Calculated properties

Q: What does B3LYP give for Cs$_4$GeO$_4$ (C2/c)?
A: The E$_f$ is -1.7 eV atom⁻¹.

Task: estimate the PBE result for Zn$_3$S$_2$F$_2$ (I-4m2).
Answer: E$_f$ -1.4 eV atom⁻¹

Q: What does PBE give for AuPb2 (I4/mcm)?
A: The E$_f$ is -0.1 eV atom⁻¹.
As measured, it has a formation enthalpy of -1.5 kcal/mol (298 K).

Q: What does r2SCAN+rVV10 give for RhGeTe (Pbca)?
A: The E$_f$ is -0.5 eV atom⁻¹.

Task: estimate the r2SCAN result for LiTi2(PO4)3 (R-3c).
Answer: E$_f$ -2.8 eV atom⁻¹

Task: estimate the HSE06+D3 result for CaPb(BO₃)₂ (R-3, no. 148).
Answer: E$_f$ -2.3 eV atom⁻¹

Q: What does r2SCAN+rVV10 give for PbGe2O6 (P-31m)?
A: The E$_f$ is -1.6 eV atom⁻¹.

Q: What does r2SCAN give for AgPdMg$_2$ (Fm-3m)?
A: The E$_f$ is -0.5 eV atom⁻¹.

Task: estimate the r2SCAN+rVV10 result for monoclinic KClO$_3$ (P2$_1$/m).
Answer: E$_f$ -0.9 eV atom⁻¹
Experiment gives KClO3 (P21/m) a formation enthalpy of -397.7 kJ/mol (298.15 K, National Bureau of Standards evaluation of thermochemical measurements).

Task: estimate the r2SCAN+rVV10 result for Ca$_3$H$_2$F$_4$ (P-3m1).
Answer: E$_f$ -3.1 eV atom⁻¹

Q: What does r2SCAN+rVV10 give for Al$_2$Ba$_3$Si$_2$H$_2$ (R-3m)?
A: The E$_f$ is -0.5 eV atom⁻¹.

Q: What does r2SCAN+D4 give for ThNI (P4/nmm)?
A: The E$_f$ is -2.1 eV atom⁻¹.

Q: What does r2SCAN give for AlTiPd$_2$ (P6$_3$/mmc)?
A: The E$_f$ is -0.7 eV atom⁻¹.

Q: What does r2SCAN give for SnSr (Cmcm)?
A: The E$_f$ is -0.8 eV atom⁻¹.

Task: estimate the r2SCAN result for GaRh$_2$La$_2$ (C2/c).
Answer: E$_f$ -0.9 eV atom⁻¹

Task: estimate the r2SCAN+rVV10 result for SnGd$_2$I$_2$ (P-3m1).
Answer: E$_f$ -1.3 eV atom⁻¹